{"compound": "B1 cadmium sulfide", "system": "under uniaxial strain of +1% in the [110] direction", "method": "PET-MAD-S 1.6+D3(BJ) (machine-learned potential)", "volume [Å³ per atom]": 20, "experimental value": "unstrained CdS (F-43m): volume 24.81 Å³/atom (diffraction)"}
{"compound": "strontium ruthenium oxide SrRu₂O₆", "space_group": "No. 162", "system": "-3% (0001) biaxial strain", "method": "PET-MAD-S 1.6+D3(BJ) (machine-learned potential)", "volume [Å³ per atom]": 13}
{"compound": "lanthanum copper indium oxide LaCu₂InO₄", "space_group": "No. 164", "system": "-1.5% (0001) biaxial strain", "method": "SevenNet-0 (machine-learned potential)", "volume [Å³ per atom]": 16}
{"compound": "intermetallic BaPtZnGa₂", "space_group": "No. 119", "method": "DFT-PBEsol", "volume [Å³ per atom]": 21}
{"compound": "β-beryllium oxide", "system": "under uniaxial strain of -0.5% in the [001] direction", "method": "DFT (r2SCAN)", "volume [Å³ per atom]": 7, "experimental value": "unstrained BeO (P42/mnm): volume 6.97 Å³/atom (diffraction)"}
{"compound": "Li5InO4", "space_group": "P2/m", "method": "WC", "volume [Å³ per atom]": 9}
{"compound": "Ti₄GaC₂P", "space_group": "No. 187", "method": "DFT-PBEsol", "volume [Å³ per atom]": 13}
{"compound": "lithium orthoniobate", "space_group": "No. 139", "system": "under 9 GPa", "method": "hybrid DFT (HSE06)", "volume [Å³ per atom]": 8, "experimental value": "Li3NbO4 (C2/m) at ambient pressure: volume 9.39 Å³/atom (20 K, diffraction)"}